Compound	Space group	System	experiment	Functional	Remark	Result
rhombohedral bismuth(III) selenide	-	Sc incorporated on the Bi sublattice (ScBi), doped with 12.5% scandium	undoped Bi2Se3 (tetradymite, R-3m): band gap = 0.27 eV (298 K)	vdW-DF-C09	-	calculated largest gap near EF 0.839 eV; calculated energy gap between occupied and unoccupied states 0.839 eV
Cd7ZnS8	Amm2	In substituting for Cd (site 2 of 5), 1 in 14	-	PBEsol	-	calculated largest gap near EF 0.936 eV; calculated energy gap between occupied and unoccupied states 0.000 eV
elpasolite UNaCs2Cl6	-	-	-	MGGAC	doubtful: the run may have ended in a false, metastable or unconverged electronic or spin state	calculated largest gap near EF 1.190 eV; calculated energy gap between occupied and unoccupied states 0.000 eV
phosphorus (P)	-	Te at a substitutional site (TeP) in a sheet, substitution level 1/48	-	HSE06	-	calculated largest gap near EF 0.960 eV; calculated energy gap between occupied and unoccupied states 0.000 eV
Sn2Zn2Cu4TeS5Se2	P1	long dopant–dopant distance	-	HISS	-	calculated largest gap near EF 1.630 eV; calculated energy gap between occupied and unoccupied states 1.630 eV
Cu3SrO4	Cmmm	-	-	r2SCAN	-	calculated largest gap near EF 0.471 eV; calculated energy gap between occupied and unoccupied states 0.471 eV
ScCu4In3O8	P2/m	-	-	HSE06	-	calculated largest gap near EF 1.996 eV; calculated energy gap between occupied and unoccupied states 1.996 eV
CsVCl6	F-43m	Se substituting for Cl, 1 in 24	-	HSE06	doubtful	calculated largest gap near EF 1.001 eV
InLi2NaF6	R3	neutral Li-on-Na antisite defect (LiNa), 40-site supercell	-	evGW0@PBEsol	-	calculated largest gap near EF 9.899 eV; calculated energy gap between occupied and unoccupied states 9.899 eV
baddeleyite (zirconium dioxide)	-	Ru incorporated on the Zr sublattice (RuZr), doped with 12.5% ruthenium	undoped ZrO2 (P21/c): band gap = 5.5 eV	HISS	-	calculated largest gap near EF 3.313 eV; calculated energy gap between occupied and unoccupied states 3.313 eV; total spin moment ms of the cell 2 Bohr magnetons; max. atomic spin moment ms 1.335 Bohr magnetons
CuLi3Cl4	R3m	Br incorporated on the Cl sublattice (BrCl) (site 4 of 4), substitution level 1/16	-	HSE06	-	calculated largest gap near EF 3.653 eV; calculated energy gap between occupied and unoccupied states 3.653 eV
Sn3PtS3Se5	P3m1	Sb substituting for Sn (site 2 of 3), 1 in 9	-	HSE06	-	calculated largest gap near EF 0.466 eV; calculated energy gap between occupied and unoccupied states 0.000 eV
lithium niobite (LiNbO2)	-	Si incorporated on the O sublattice (SiO), substitution level 1/16	-	TASK	-	calculated largest gap near EF 1.276 eV; calculated energy gap between occupied and unoccupied states 0.234 eV
Al3Ga3N2P4	Pm	-	-	MN15-L	-	calculated largest gap near EF 0.684 eV; calculated energy gap between occupied and unoccupied states 0.684 eV
GaInMgO4	Imma	Zn incorporated on the In sublattice (ZnIn), substitution level 1/4	-	DD-r2SCANH	-	calculated largest gap near EF 3.235 eV; calculated energy gap between occupied and unoccupied states 0.000 eV; total spin moment ms of the cell 1 Bohr magnetons; max. atomic spin moment ms 0.203 Bohr magnetons
ordered InP0.25As0.75	Pm	neutral P-on-As antisite defect (PAs) (site 3 of 3), 32-site supercell	-	HSE06	-	calculated largest gap near EF 0.639 eV; calculated energy gap between occupied and unoccupied states 0.639 eV